Calculated properties

cotunnite HfO2 (Pnma) | DFT (r2SCAN) | volume: 9.9 Å^3/atom [expt.: HfO2 (P21/c): volume 11.53 Å³/atom (diffraction)]
KNbS2 (P63/mmc) | r2SCAN+rVV10 | volume: 19.8 Å^3/atom [expt.: volume 19.65 Å³/atom (diffraction)]